Computed values

- IrCuAl in F-43m: DFT-LDA average DOS within approximately ±0.2 eV of the Fermi level 0.433 states/eV per atom, average band velocity magnitude at EF 5.099 10⁵ m/s
- ScLaBiTiO₆ in R3: BLYP average DOS within approximately ±0.2 eV of the Fermi level 0.298 states/eV per atom
- D03 Fe₃Ga: vdW-DF-C09 average DOS within approximately ±0.2 eV of the Fermi level 0.810 states/eV per atom, average band velocity magnitude at EF 2.608 10⁵ m/s, electron spin polarization in an energy window around EF -39.63 %, maximum atom-resolved spin moment 2.347 μB; vs experiment: ordered moment = 2.5 μB (for Fe)
- Pt₃PdGeSi₃ in Pm, (001)-plane biaxial strain: +1.6%, cell clamped out of plane: DFT (PBE) average DOS within approximately ±0.2 eV of the Fermi level 0.267 states/eV per atom, strain energy per atom 8.283 meV/atom, half-trace of the in-plane stress tensor (compression negative) 5.079 GPa